According to r²SCAN, the calcium aluminum chromium fluoride Ca2AlCrF10 (P-1) has a cell volume per atom of 13.6 Å³/atom.

According to EAM (force field), D019 Ti3Al has a cell volume per atom of 17.8 Å³/atom. Measurements on it find a volume of 16.72 Å³/atom (300 K, diffraction).

At the r²SCAN level, tetragonal CsPbI3 shows a cell volume per atom of 49.5 Å³/atom. As measured, CsPbI3 (Pnma) has a volume of 44.39 Å³/atom (293 K, diffraction).

At the PET-OMat-S (machine-learned potential) level, NaScSe2 (P3m1) shows a cell volume per atom of 25.9 Å³/atom.

At the SevenNet-0 (machine-learned potential) level, La3Pd4Cd4 intermetallic (Immm) shows a cell volume per atom of 23.6 Å³/atom.

At the PBEsol level, Mg3Pd4Pb2 intermetallic (P-3m1) shows a cell volume per atom of 17.7 Å³/atom.

At the HSEsol level, Ti3Mo4 intermetallic (I4/mmm) shows a cell volume per atom of 15.5 Å³/atom.

According to PET-OMat-S (machine-learned potential), Cd2ZnSSe2 (Cmc2_1) has a cell volume per atom of 26.3 Å³/atom.